First-principles data

* hexagonal MnSe [P63mc]: hybrid DFT (HSE06) calculated Eg 3.33 eV [experiment: MnSe (P63mc): band gap 3.5 eV (nanostructure, optical gap)]